Simulation summary

SevenNet-0 (machine-learned potential) run on rhombohedral silver tantalate (AgTaO3) (space group R-3c, #167), +3% strain applied along the [1-100] axis finished: atomic volume = 12.6 Å³/atom; vs measured: unstrained AgTaO3 (R3c): volume = 12.10 Å³/atom (diffraction)
DFT (PBE) run on V2WTiO8 (space group Pm) (remark: doubtful) finished: largest local spin magnetic moment μ_spin = 1.546 μ_B
DFT (PBE) run on LaAl2Ge2 (space group P-3m1) finished: atomic volume = 23.0 Å³/atom; vs measured: volume = 22.43 Å³/atom (diffraction)
DFT (PBEsol) run on orthorhombic Ba2SrTi3O9 (space group Amm2, #38) finished: E_form = -3.20 eV per atom
DFT (PBEsol) run on perovskite potassium magnesium fluoride, +3% strain applied along the [110] axis (remark: without LO-TO splitting) finished: top zone-centre optical mode = 488 cm⁻¹; vs measured: unstrained KMgF3 (cubic perovskite, Pm-3m): highest zone-centre phonon = 498 cm⁻¹ (highest of three infrared-active f1u modes, infrared absorption)
optB88-vdW run on Cd6S5Se (space group P3m1), -0.8% biaxial strain in the (10-10) plane finished: atomic volume = 26.6 Å³/atom
DFT (r2SCAN) run on tetragonal cesium azide (CsN3) (space group P4/mmm, #123) finished: direction-averaged hole mass mh (harmonic mean) = 2.094 m_0
DFT (LDA) run on WZ aluminum arsenide finished: arithmetic mean of the Voigt and Reuss shear moduli = 39.79 GPa, Hill Young's modulus EH = 101.5 GPa, single-crystal elastic constant C11 = 134.3 GPa, single-crystal elastic constant C12 = 52.82 GPa, single-crystal elastic constant C13 = 37.84 GPa; vs measured: AlAs (F-43m): shear modulus = 42.4 GPa, Young's modulus = 116 GPa
PET-OMat-S (machine-learned potential) run on rhombohedral Ti4NbN5 (space group R-3m, #166), +0.8% strain applied along the [0001] axis finished: atomic volume = 9.9 Å³/atom
SevenNet-l3i5 (machine-learned potential) run on hexagonal La3ScGe3 (space group P-6m2, #187) finished: bulk modulus B0 = 51 GPa
DFT (r2SCAN) run on monoclinic Sc4In3YN8 (space group Pm, #6) finished: direction-averaged hole mass mh (harmonic mean) = 0.628 m_0
SCAN run on cubic Li2NdIn (space group Fm-3m, #225) (remark: not the ground state; doubtful: the average over energy may be far from the value at the Fermi level itself, and can even change the other way) finished: near-Fermi-level density of states (DOS, window half-width ≈ 0.2 eV) = 0.837 states/eV per atom, Fermi velocity averaged over the Fermi surface = 1.347 10⁵ m/s, spin polarization near the Fermi level = 60.27 %